{"compound": "chromium diboride (CrB2)", "space_group": "R-3m, rhombohedral", "experiment": "CrB2 (P6/mmm): formation enthalpy -119 kJ/mol, or -0.412 eV per atom (at 298 K, by solute-solvent drop calorimetry)", "method": "RPA@r2SCAN", "formation energy [eV atom⁻¹]": -0.36}
{"compound": "RhCu", "space_group": "Amm2, orthorhombic", "method": "DFT-HSE06", "calculated band gap [eV]": 0.00}
{"compound": "Sr3Cu2AgAs3", "space_group": "R32, rhombohedral", "method": "PET-OMat-S (machine-learned potential)", "average volume per atom [Å³/atom]": 23.9}
{"compound": "RbZnGaBr6", "space_group": "P312, trigonal", "method": "vdW-DF3-opt2", "elastic stiffness constant C33 [GPa]": 17.73, "elastic stiffness constant C44 [GPa]": 8.19, "νH": 0.329, "longitudinal sound speed in the polycrystalline material [km/s]": 2.671, "S-wave velocity of the polycrystalline material [km/s]": 1.349, "θD from the mean sound velocity [K]": 141.3}